Q: What does DFT-PBEsol give for Sr2Bi2O2Se3 in C2/m (+1.5% biaxial strain in the (001) plane)?
A: The calculated direct band gap is 1.111 eV.

Q: What does HSE06+D3(BJ) give for C6H4BrNO in P21?
A: The calculated direct band gap is 2.218 eV.

Task: estimate the mBJ result for Mg1 Pb1 S2 in P3m1.
Answer: calculated direct band gap 2.475 eV

Task: estimate the HSE06+D3 result for C₂H₁₂N₁₂O₄ in C2/c (pressurized to 3 GPa).
Answer: calculated direct band gap 3.269 eV

Q: What does r2SCAN+D4 give for H1 In1 S1 in Pm (+2% [001] uniaxial strain, lateral dimensions fixed)?
A: The calculated direct band gap is 1.955 eV.

Task: estimate the B1WC result for Ag1 Au1 S4 Si1 Zn1 in I-4 ((001)-plane biaxial strain: -1%).
Answer: calculated direct band gap 1.924 eV

Task: estimate the DFT-HSE06 result for magnesium cobaltite in Fd-3m.
Answer: calculated direct band gap 4.139 eV

Task: estimate the DFT-r2SCAN result for NaGeP in R3m.
Answer: calculated direct band gap 1.893 eV

Task: estimate the HSE06+D3 result for C₈H₄N₂S₂ in P2₁/c (pressurized to 4.5 GPa).
Answer: calculated direct band gap 3.596 eV and hole effective mass mh* harmonically averaged over directions 1.727 m0

Q: What does DFT-HSE06 give for ordered Zr₀.₇₅Ti₀.₂₅O₂ in I-42m ((001)-plane biaxial strain: +1.6%)?
A: The calculated direct band gap is 5.102 eV.

Q: What does M08-SO give for MoO3-II in P21/m (+3% uniaxial strain along [100])?
A: The calculated direct band gap is 7.819 eV.
In experiments on MoO3 (orthorhombic alpha-MoO3, Pnma), the smallest direct gap is 3.2 eV (nanostructure, diffuse reflectance spectroscopy).

Task: estimate the revTPSS result for SrMgSi in Pnma (+2% uniaxial strain along [100], other dimensions held) (remark: doubtful: the gap is so narrow that the bands may be crossed or inverted).
Answer: calculated direct band gap 0.080 eV

Q: What does WC give for Al2 Ga1 P3 in P3m1?
A: The calculated direct band gap is 1.994 eV.

Task: estimate the DD-r2SCANH result for ordered Mg₀.₅Zn₀.₅CN₂ in R-3m.
Answer: calculated direct band gap 5.386 eV

Task: estimate the r2SCAN+D3(BJ) result for As2 S2 Se1 in R-3m (fixed Sc₂S₂Se cell).
Answer: calculated direct band gap 0.888 eV

Q: What does r2SCAN-L give for ordered Na₀.₅K₂.₅P in P3m1?
A: The calculated direct band gap is 0.534 eV.

Task: estimate the PBEsol+D3(BJ) result for Ag3 Au1 Cd2 Ge2 S4 Se4 in C2.
Answer: calculated direct band gap 0.482 eV

Q: What does WC give for Tl2CdSiS4 in I-42m (on the lattice of Tl2CdGeS4)?
A: The calculated direct band gap is 1.034 eV.

Q: What does TASK give for RbCaSbCl6 in P312?
A: The calculated direct band gap is 4.667 eV.

Q: What does WC give for a sheet of GaB3N2P2 (-2% uniaxial strain in its plane, at right angles to a shortest lattice vector) (remark: doubtful: the cell may not be fully relaxed)?
A: The calculated direct band gap is 2.239 eV.

Q: What does TM give for Ga1 Na1 Sb1 in C2/m (fixed NaGaAs cell) (remark: doubtful: the gap is so narrow that the bands may be crossed or inverted)?
A: The calculated direct band gap is 0.506 eV.

Q: What does M08-HX give for CsYHgSe3 in Cmcm (-0.75% uniaxial strain along [010])?
A: The calculated direct band gap is 4.637 eV.
Experimentally, unstrained CsYHgSe3 (Cmcm) has a band gap of 2.54 eV (single crystal, (001) face, single-crystal optical absorption).

Task: estimate the revM06 result for Al2 As5 In4 N1 in P3m1 (pressurized to 3 GPa).
Answer: calculated direct band gap 1.339 eV

Q: What does evGW0@r2SCAN give for ZrSiS4 in I41/amd (at 2 GPa)?
A: The calculated direct band gap is 3.001 eV.